Calculated properties

PdSeO₄ (space group C2/c) was studied in r²SCAN, where its total magnetic moment per atom equals 0.0 μB/atom.

Within GGA-PBEsol, Sr₂Pd₆B (space group Fm-3m) is found to have a volume per atom of 17 Å³ per atom.

the ZrN/HfO₂ (1.8 nm)/SiO₂ (0.7 nm) stack with 1 Ti in the cap plane, 3 vacancies in the oxygen plane and 4 vacancies in the contact plane was studied in PBEsol rigid separation, where its ideal work of separation equals 9.46 J/m^2.

CsPd₃Pb₂ (space group P-3m1) was studied in r2SCAN+rVV10, where its volume per atom equals 27 Å³ per atom.

WSe₂:Nb ([Nb] = 10^20.6 cm⁻³, growth temperature 1100 °C, anion share 0.66) was studied in r2SCAN (remark: in holes, at the solubility limit), where its doping limit in cm⁻³ (log10) equals 21.08.

Within r2SCAN+rVV10, CuGeI₃ (space group P-3m1) is found to have a total magnetic moment per atom of 0.0 μB/atom.

Within HSE (33% exact exchange), ZnTe, doped with 10^17.65 cm⁻³ Li, grown at 680 °C with anion share 1 is found to have an EA − EV of 0.0447 eV.

ZrPdGe (space group Pnma) was studied in HSE06, where its calculated energy band gap equals 0.0 eV.

Mn₄Rh₇Ge₆ (space group Im-3m) was studied in r²SCAN, where its volume per atom equals 15 Å³ per atom.

Within HSE (33% exact exchange) with charged-cell correction, GeO₂ doped to 10^15 cm⁻³ with gallium, grown at 1300 °C in 10^0 bar of hydrogen with the anion chemical potential a fraction 1 of the way from the anion-poor to the anion-rich limit, and subsequently annealed at 1100 °C (remark: hydrogen from H2 or its compound with the anion, whichever gives it the lower chemical potential) is found to have an EA − EV of 0.682 eV.

fcc Sr (non-spin-polarized) was studied in r²SCAN, where its volume per atom equals 57 Å³ per atom. In the lab, Sr (Fm-3m) shows a volume of 56.32 Å³/atom (diffraction).

Within r²SCAN, the (001) surface of Mg3Pd2Au2 (space group I4/mmm) is found to have a work function Φ of 4.8 eV.

Within GGA-PBE, PtAuZn2 (space group Cmmm) is found to have a total magnetic moment per atom of 0.0 μB/atom.

Within HSE (33% exact exchange) defect energies in mass action, GaAs:Be ([Be] = 10^18.3 cm⁻³, growth temperature 600 °C, anion share 0.5) (remark: in holes, at the solubility limit) is found to have a doping limit in cm⁻³ (log10) of 19.53.

ScOF (space group Fddd) was studied in r²SCAN, where its bulk modulus B equals 101 GPa.

TlBi₂CuS₄ (space group P2/m) was studied in r²SCAN, where its calculated density equals 6.76 g/cm³, its energy above the convex hull of competing phases equals 24 meV per atom and its atomisation energy per atom equals 3.20 eV per atom.

Within PBEsol, Si: silicon with 3 N and 1 Si added, in charge state +1, structure c74f3f is found to have a net change in energy since the start of -0.17 eV.

LaNi4In (space group F-43m) was studied in r²SCAN, where its formation energy per atom equals -0.3 eV per atom.

Within GGA-PBE, CsAu₄Sn₃ (space group P4/mmm) is found to have a total magnetic moment per atom of 0.0 μB/atom.

Within r2SCAN+rVV10, Td-NbIrTe4 (space group Pmn21) is found to have a volume per atom of 27 Å³ per atom.

Within HSE (25% exact exchange in Si, 33% in Ge) defect energies in mass action, germanium alloyed with 40% silicon and grown at 900 °C with 10^20 gallium atoms per cubic centimeter is found to have a log10 p (cm^-3) of 20.00, a log₁₀ solid solubility (cm⁻³) of 20.40 and a dopant supersaturation of -0.227 eV.

Within r2SCAN+rVV10, LiCrS₂ (space group P-3m1) is found to have a formation energy per atom of -1.3 eV per atom.

LaNiBi₂(101) surface (space group P4/nmm) (non-spin-polarized) was studied in r²SCAN, where its work function Φ equals 4.2 eV.

Within a hybrid's calculation of manganese's light (HSE06 ΔSCF on r2SCAN+U's structure, scaled to measurement), CsCdPO4 (space group I-4) is found to have a Mn²⁺ photoluminescence (PL) energy of 2.36 eV.